Simulation summary

Within r2SCAN, ordered Mg0.8Cd0.2S (P3m1, trigonal) is found to have a shear modulus of 20 GPa and a Young's modulus of 54 GPa.
MgZn3Sb4 (P21) was studied in HSE06, where its calculated band gap equals 0.73 eV.
Within r2SCAN, In2S3 (R3m, rhombohedral) is found to have a volume of 24.8 Å³ per atom. In the lab, In2S3 (R-3c) shows a volume of 21.83 Å³/atom (diffraction).
Within phonons alone in r²SCAN, at 300 K, AuPdLi2 (P4/mmm, tetragonal) is found to have a mean free path of electrons at 300 K in r2SCAN of 27.9 nm.
BeAlAsTe (P3m1) was studied in r2SCAN, where its bulk modulus equals 66 GPa.
Ni6CuO12 (I-4m2, tetragonal) was studied in r2SCAN, where its formation energy equals -0.92 eV per atom.
Within r²SCAN, from the Fermi surface, IrW3C2 (P-6m2, hexagonal) is found to have a mean plasma frequency of 4.07 eV.
Within HSE06, ErOCl (R-3m, rhombohedral) (remark: 4f levels left out) is found to have a calculated band gap of 5.93 eV.
OsRuMnV (F-43m, cubic) was studied in PBEsol, where its phonon-limited resistivity at 300 K along the best direction equals 14.55 μΩ cm, its mean spin polarisation of a current that phonons alone scatter equals -43 %, its size of the mean spin polarisation of a current that phonons alone scatter equals 43 % and its largest spin polarisation along any direction of a current that phonons alone scatter equals 43 %.
Y2IrO6 (P21/c) was studied in HSE06, where its calculated band gap equals 1.84 eV.
Within r2SCAN, La2Ni2I (P-6m2) is found to have a density of 6.64 g/cm³, an energy above competing phases of 7 meV/atom, a cohesive energy of 4.46 eV/atom and a states at Fermi level of 0.89 per eV per atom.
Within DD-r²SCANH with spin-orbit coupling, wurtzite-derived ZnSiN2 is found to have a calculated band gap of 5.57 eV.
Within HSE06, Cd3Cs2Te4 (Ibam, orthorhombic) (temperature: 300) is found to have a lattice thermal conductivity in its best direction at 300 K by the Boltzmann equation in HSE06 of 0.41 W/(m K), a mean lattice thermal conductivity with one isotope of each element at 300 K by the Boltzmann equation in HSE06 of 0.35 W/(m K), a share of the heat-carrying phonons' scattering that is by four-phonon collisions at 300 K by the Boltzmann equation in HSE06 of 23.7 %, a free path beyond which half of the heat is carried at 300 K by the Boltzmann equation in HSE06 of 7.7 nm, a lattice thermal conductivity along a at 300 K by the Boltzmann equation in HSE06 of 0.41 W/(m K) and a lattice thermal conductivity along b at 300 K by the Boltzmann equation in HSE06 of 0.39 W/(m K).
Within r²SCAN, for the best-conducting or the mean polarisation, Ti7AlN8 (Fm-3m, cubic) is found to have an energy of the lowest plasmon for the best-conducting or the mean polarisation of 2.61 eV.
Within G₀W₀@r²SCAN, with spin-orbit coupling where it matters, averaged at 300 K, over all directions, ThHf8Se18 (R-3m) (start: r²SCAN, carriers: electrons) is found to have a mean electron mass by G0W0 of 0.61 mₑ.
Ta3In2Se6 (P-6m2, hexagonal) was studied in r²SCAN+rVV10, harmonic, where its lowest phonon among the waves that double the cell (negative if imaginary) by r2SCAN equals -17 cm⁻¹, its highest phonon at Γ without the LO shift by r2SCAN equals 264 cm⁻¹, its lowest optical phonon at Γ (negative if imaginary) by r2SCAN equals 4 cm⁻¹, its top of the phonon spectrum by r2SCAN equals 264 cm⁻¹ and its frequency of the most imaginary phonon by r2SCAN with dispersion forces (negative, or 0 if there is none) equals -17 cm⁻¹.